Simulation summary

crystal  space group  case  expt.  functional  result
tungsten niobium carbide (WNbC2)  Pmm2  cell parameters taken from WVC2  -  revPBE  electronic DOS in a window of about ±0.2 eV centered on the Fermi energy 0.524 states/eV per atom; average Fermi velocity 4.178 10⁵ m/s
fluorite-type LuH2  Fm-3m  -  -  PBEsol  electronic DOS in a window of about ±0.2 eV centered on the Fermi energy 0.192 states/eV per atom; average Fermi velocity 7.193 10⁵ m/s; modulus of rigidity (Hill average) 62.64 GPa; E_VRH 155.0 GPa; elastic stiffness constant C11 156.0 GPa; elastic stiffness constant C12 69.64 GPa
intermetallic CaAu5  F-43m  -  -  PBE  electronic DOS in a window of about ±0.2 eV centered on the Fermi energy 0.324 states/eV per atom
intermetallic Au5Sn  R32  uniaxial ε_[0001] = +2.4%, ε_⊥ = 0  -  rev-vdW-DF2  electronic DOS in a window of about ±0.2 eV centered on the Fermi energy 0.255 states/eV per atom
α-Ti  P63/mmc  -3.6% biaxial strain in the (0001) plane  unstrained Ti (P63/mmc): plasma energy = 2.52 eV (Drude fit by eye to infrared optical constants)  PBEsol  electronic DOS in a window of about ±0.2 eV centered on the Fermi energy 1.069 states/eV per atom; orientationally averaged unscreened plasma frequency 3.696 eV; ħω_p,ab 3.496 eV; intraband plasma energy for polarisation parallel to the c axis 4.069 eV; ⟨ρλ⟩ (orientational average) 12.25 10⁻¹⁶ Ω m²; in-plane ρ_0 × λ (⊥ c) 14.33 10⁻¹⁶ Ω m²
tetragonal lanthanum dicarbide  -  at a pressure of 12 GPa  -  PBE  electronic DOS in a window of about ±0.2 eV centered on the Fermi energy 0.305 states/eV per atom; average Fermi velocity 7.788 10⁵ m/s
AlB2-type scandium diboride  P6/mmm  -  -  r2SCAN+rVV10  electronic DOS in a window of about ±0.2 eV centered on the Fermi energy 0.274 states/eV per atom; average Fermi velocity 6.413 10⁵ m/s
Hf2Ge  I4/mcm  +1.5% biaxial strain in the (001) plane, other dimensions held  -  PBE+SOC  electronic DOS in a window of about ±0.2 eV centered on the Fermi energy 0.410 states/eV per atom
AlB2-type zirconium diboride  P6/mmm  -  -  r2SCAN  electronic DOS in a window of about ±0.2 eV centered on the Fermi energy 0.100 states/eV per atom; orientationally averaged unscreened plasma frequency 4.544 eV; ħω_p,ab 4.619 eV; intraband plasma energy for polarisation parallel to the c axis 4.390 eV; ⟨ρλ⟩ (orientational average) 22.87 10⁻¹⁶ Ω m²; in-plane ρ_0 × λ (⊥ c) 22.11 10⁻¹⁶ Ω m²
H-phase Ti2AlC  -  ε_biax = +0.75% in the (0001) plane  -  PBE  electronic DOS in a window of about ±0.2 eV centered on the Fermi energy 0.349 states/eV per atom; strain energy E_s 1.505 meV/atom; mean in-plane stress σ_∥ (positive = tensile) 2.449 GPa
Pb (metallic lead)  Im-3m  -  -  PBEsol  electronic DOS in a window of about ±0.2 eV centered on the Fermi energy 0.577 states/eV per atom; average Fermi velocity 13.45 10⁵ m/s
intermetallic YGa2  P6/mmm  at a pressure of 4 GPa  -  r2SCAN  electronic DOS in a window of about ±0.2 eV centered on the Fermi energy 0.350 states/eV per atom; average Fermi velocity 6.941 10⁵ m/s; orientationally averaged unscreened plasma frequency 4.924 eV; ħω_p,ab 5.179 eV; intraband plasma energy for polarisation parallel to the c axis 4.371 eV; ⟨ρλ⟩ (orientational average) 15.02 10⁻¹⁶ Ω m²